Q: What does SG4 give for tetragonal Mg1 Sc4 Y1 (space group P4/mmm)?
A: The DOS within ~0.4 eV of EF is 1.635 states/eV per atom.

Q: What does OFR2 give for a neutral Li interstitial (Li_i) in trigonal S3 Sn1 Te1 Zr1 (space group P3m1) (24-atom supercell)?
A: The DOS within ~0.4 eV of EF is 0.264 states/eV per atom.

Task: estimate the r²SCAN+rVV10 result for monoclinic Pt3 Se8 V1 (space group P2/m).
Answer: DOS within ~0.4 eV of EF 0.305 states/eV per atom, spin polarization ratio near the Fermi energy 37.82 % and maximum site-projected spin moment 1.740 μ_B

Task: estimate the r2SCAN meta-GGA result for Si on the Se site (Si_Se) (site 3 of 4) in 6R-TaSe2 (1 out of 16).
Answer: DOS within ~0.4 eV of EF 0.457 states/eV per atom

Q: What does HSE06 hybrid DFT give for Sn substituting for Al in Rh4Al (space group I4/m) (25% Sn)?
A: The DOS within ~0.4 eV of EF is 0.596 states/eV per atom.

Task: estimate the r²SCAN+rVV10 result for W on the Tc site (W_Tc) in orthorhombic Br3 Tc1 (space group Pmmn) (with 25% tungsten).
Answer: DOS within ~0.4 eV of EF 0.771 states/eV per atom

Q: What does TM give for a neutral Ta vacancy (V_Ta) in hexagonal Nb1 S8 Ta1 W2 (space group P-6m2) (48-atom supercell)?
A: The DOS within ~0.4 eV of EF is 0.326 states/eV per atom.

Task: estimate the DFT (PBEsol) result for L10 NiFe (space group P4/mmm).
Answer: DOS within ~0.4 eV of EF 0.833 states/eV per atom, spin polarization ratio near the Fermi energy -20.90 % and maximum site-projected spin moment 2.566 μ_B
When NiFe (alloy, Fm-3m) is measured, the ordered moment is 2.6 μB (for Fe, neutron diffuse scattering).

Q: What does DFT (PBEsol) give for a neutral Hf vacancy in Hf2FePdCu2Al2 (space group Pmm2) (32-atom cell)?
A: The DOS within ~0.4 eV of EF is 0.651 states/eV per atom, the net spin magnetisation per cell is 0.001 μ_B and the maximum site-projected spin moment is 1.284 μ_B.

Task: estimate the DFT-LDA result for Mg on the Ag site (Mg_Ag) (12-fold site) in tetragonal Ag8 La1 Zn4 (space group I4/mmm) (with 12.5% magnesium).
Answer: DOS within ~0.4 eV of EF 0.407 states/eV per atom

Q: What does OFR2 give for a neutral Mg-on-Ga antisite in MgPdGa (space group P-6m2) (36-atom cell)?
A: The DOS within ~0.4 eV of EF is 0.316 states/eV per atom.

Q: What does DFT (PBEsol) give for a neutral Ni vacancy (site 3 of 3) in ZrNi5Al4 (space group P4/mmm) (40-atom cell)?
A: The DOS within ~0.4 eV of EF is 0.567 states/eV per atom.

Task: estimate the r²SCAN+SOC result for tetragonal Ag1 Al2 Cu1 Pt1 Rh1 Ti2 (space group I-4).
Answer: DOS within ~0.4 eV of EF 0.534 states/eV per atom and excess enthalpy over a mechanical mixture of P-4m2 Ti2RhPtCu2Al2 and P-4m2 Ti2RhPtAg2Al2 3.050 meV/atom

Task: estimate the DFT (PBEsol) result for Co on the Cr site (Co_Cr) in tetragonal Cr1 Mo4 Ta3 (space group P4/mmm) (1 out of 4).
Answer: DOS within ~0.4 eV of EF 0.639 states/eV per atom, spin polarization ratio near the Fermi energy 0.68 %, net spin magnetisation per cell 1.515 μ_B and maximum site-projected spin moment 1.222 μ_B

Q: What does DFT (PBEsol) give for hexagonal Au1 Pd2 Zn6 (space group P-62m)?
A: The DOS within ~0.4 eV of EF is 0.315 states/eV per atom.

Q: What does r2SCAN meta-GGA give for Ir substituting for Co (next to 9 Co and 3 Cu) in Co3Ni3Cu4 (space group P3m1) (11.1% Ir)?
A: The DOS within ~0.4 eV of EF is 0.721 states/eV per atom and the maximum site-projected spin moment is 2.015 μ_B.

Task: estimate the r²SCAN+rVV10 result for SrCu3Si2 (space group P63/mmc).
Answer: DOS within ~0.4 eV of EF 0.362 states/eV per atom

Task: estimate the r2SCAN meta-GGA result for monoclinic In2 Nb1 Se6 Ta2 (space group C2).
Answer: DOS within ~0.4 eV of EF 0.311 states/eV per atom

Task: estimate the vdW-DF-C09 result for a neutral Mn-on-Au antisite (Mn_Au) (site 3 of 4) in tetragonal Ag2 Au9 Mn1 (space group P4/mmm) (24-atom supercell) (remark: not the ground state).
Answer: DOS within ~0.4 eV of EF 0.343 states/eV per atom, spin polarization ratio near the Fermi energy -18.48 %, net spin magnetisation per cell 12.84 μ_B and maximum site-projected spin moment 4.163 μ_B

Task: estimate the HISS result for a neutral Hf-on-Ti antisite in HfTi2MoN4 (space group P-3m1) (32-atom cell).
Answer: DOS within ~0.4 eV of EF 0.292 states/eV per atom

Task: estimate the MS-PBEl result for a neutral Mo-on-Zr antisite (Mo_Zr) (site 1 of 3) in monoclinic C5 Mo1 Ti1 Zr3 (space group Cm) (30-atom supercell).
Answer: DOS within ~0.4 eV of EF 0.270 states/eV per atom

Task: estimate the DFT-LDA result for orthorhombic Ni1 Si11 Zr12 (space group Imm2).
Answer: DOS within ~0.4 eV of EF 0.456 states/eV per atom

Task: estimate the HSEsol result for a neutral Mg vacancy in BaCa6Mg2 (space group P4/mmm) (36-atom cell).
Answer: DOS within ~0.4 eV of EF 0.949 states/eV per atom

Task: estimate the DFT (PBEsol) result for C on the S site (C_S) in monoclinic N1 S1 Sc4 (space group C2/m) (1 out of 6).
Answer: DOS within ~0.4 eV of EF 0.669 states/eV per atom